Computed values

* Zr6PdZn [Pm-3]: anisotropic Eliashberg theory in PBEsol anisotropic Eliashberg T_c 7.7 K
* MoPt2 [Immm]: anisotropic Eliashberg theory in PBEsol anisotropic Eliashberg T_c 3.0 K
* cubic Laves phase CaRh2: anisotropic Eliashberg theory in PBEsol anisotropic Eliashberg T_c 15.9 K; vs observed: superconducting temperature 6.4 K (C15)
* LaRh3B2 [P6/mmm]: anisotropic Eliashberg theory in PBEsol anisotropic Eliashberg T_c 5.9 K; vs observed: superconducting temperature 2.5 K (roughly, from the heat capacity, on a polycrystal)
* Zr2CN [R-3m]: anisotropic Eliashberg theory in PBEsol anisotropic Eliashberg T_c 1.5 K
* HoPtGe [Pnma]: anisotropic Eliashberg theory in PBEsol anisotropic Eliashberg T_c 0.8 K
* ZrTi3N4 [Pm-3m]: anisotropic Eliashberg theory in PBEsol anisotropic Eliashberg T_c 11.4 K
* tetragonal YSi2: anisotropic Eliashberg theory in PBEsol anisotropic Eliashberg T_c 4.1 K
* Zr9TiIn2 [Pmmm]: anisotropic Eliashberg theory in PBEsol anisotropic Eliashberg T_c 5.6 K